Computed values

When CdCs₂Br₄ (No. 62) is calculated with r2SCAN+rVV10, the mean vibrational wavenumber of the Cs sublattice is 48 cm^-1, the mean vibrational wavenumber of the Cd sublattice is 109 cm^-1 and the mean vibrational wavenumber of the Br sublattice is 82 cm^-1.
We ran r2SCAN meta-GGA on pyrochlore Tc₂Dy₂O₇ and found that its mean vibrational wavenumber of the Dy sublattice is 122 cm^-1, its mean vibrational wavenumber of the Tc sublattice is 247 cm^-1 and its mean vibrational wavenumber of the O sublattice is 438 cm^-1.
We ran r2SCAN+rVV10 on In₄CdAs₄S (No. 160) and found that its mean vibrational wavenumber of the Cd sublattice is 93 cm^-1, its mean vibrational wavenumber of the In sublattice is 123 cm^-1, its mean vibrational wavenumber of the As sublattice is 173 cm^-1 and its mean vibrational wavenumber of the S sublattice is 230 cm^-1.
We ran r2SCAN+rVV10 on InLuBa₂Se₅ (No. 36) and found that its mean vibrational wavenumber of the Ba sublattice is 87 cm^-1, its mean vibrational wavenumber of the Lu sublattice is 96 cm^-1, its mean vibrational wavenumber of the In sublattice is 124 cm^-1 and its mean vibrational wavenumber of the Se sublattice is 132 cm^-1.
We ran r2SCAN meta-GGA on Na2Al2Si3O10·2H2O (Fdd2) and found that its mean vibrational wavenumber of the Na sublattice is 186 cm^-1, its mean vibrational wavenumber of the Al sublattice is 492 cm^-1, its mean vibrational wavenumber of the H sublattice is 1686 cm^-1, its mean vibrational wavenumber of the Si sublattice is 602 cm^-1 and its mean vibrational wavenumber of the O sublattice is 488 cm^-1.
We ran r2SCAN+rVV10 on BaI2 (P-62m) and found that its mean vibrational wavenumber of the Ba sublattice is 71 cm^-1 and its mean vibrational wavenumber of the I sublattice is 69 cm^-1.
When Sr₅O₁₃P₃ (No. 176) is calculated with r2SCAN meta-GGA, the mean vibrational wavenumber of the Sr sublattice is 138 cm^-1, the mean vibrational wavenumber of the P sublattice is 640 cm^-1 and the mean vibrational wavenumber of the O sublattice is 463 cm^-1.
When Sr2ZnScO5 (Cmc21) is calculated with r2SCAN meta-GGA, the centroid of the phonon DOS is 269 cm^-1, the Debye temperature θD from the average phonon frequency is 517 K, the largest phonon band gap is 10 cm^-1, the zero-point energy is 50.1 meV atom⁻¹ and the heat capacity per unit mass at constant volume and 298 K is 0.524 J/g·K.
We ran r2SCAN meta-GGA on ordered Ba₀.₅Sr₁.₅Sn (No. 26) and found that its mean vibrational wavenumber of the Ba sublattice is 67 cm^-1, its mean vibrational wavenumber of the Sr sublattice is 93 cm^-1 and its mean vibrational wavenumber of the Sn sublattice is 85 cm^-1.
We ran r2SCAN meta-GGA on Al₂Mn₃Si₃ (No. 2) and found that its mean vibrational wavenumber of the Mn sublattice is 242 cm^-1, its mean vibrational wavenumber of the Al sublattice is 276 cm^-1 and its mean vibrational wavenumber of the Si sublattice is 301 cm^-1.
We ran r2SCAN meta-GGA on SiPN₃ (No. 4) and found that its mean vibrational wavenumber of the Si sublattice is 540 cm^-1, its mean vibrational wavenumber of the P sublattice is 586 cm^-1 and its mean vibrational wavenumber of the N sublattice is 680 cm^-1.
We ran r2SCAN meta-GGA on Ti₄Y₂O₁₁ (No. 15) and found that its mean vibrational wavenumber of the Y sublattice is 165 cm^-1, its mean vibrational wavenumber of the Ti sublattice is 326 cm^-1 and its mean vibrational wavenumber of the O sublattice is 439 cm^-1.
When Ga₂GeSe (No. 122) is calculated with r2SCAN meta-GGA, the mean vibrational wavenumber of the Ga sublattice is 159 cm^-1, the mean vibrational wavenumber of the Ge sublattice is 188 cm^-1 and the mean vibrational wavenumber of the Se sublattice is 147 cm^-1.
We ran r2SCAN meta-GGA on Sr2Ni2ZrS5 (C2/m) and found that its mean vibrational wavenumber of the Sr sublattice is 108 cm^-1, its mean vibrational wavenumber of the Ni sublattice is 155 cm^-1, its mean vibrational wavenumber of the Zr sublattice is 128 cm^-1 and its mean vibrational wavenumber of the S sublattice is 239 cm^-1.
We ran r2SCAN+rVV10 on GeSb₂Te₄ (No. 160) and found that its centroid of the phonon DOS is 93 cm^-1, its Debye temperature θD from the average phonon frequency is 179 K, its largest phonon band gap is 0 cm^-1, its zero-point energy is 17.3 meV atom⁻¹ and its heat capacity per unit mass at constant volume and 298 K is 0.207 J/g·K. In experiments on GeSb2Te4 (trigonal layered septuple-layer structure with Ge/Sb site disorder, R-3m), the Debye temperature is 164 K (single crystal, calorimetric, low-temperature heat capacity fit).
We ran r2SCAN meta-GGA on Lu(CH3ON)2(HCO2)3 (C2) and found that its mean vibrational wavenumber of the N sublattice is 645 cm^-1, its mean vibrational wavenumber of the H sublattice is 1670 cm^-1, its mean vibrational wavenumber of the Lu sublattice is 127 cm^-1, its mean vibrational wavenumber of the C sublattice is 912 cm^-1 and its mean vibrational wavenumber of the O sublattice is 480 cm^-1.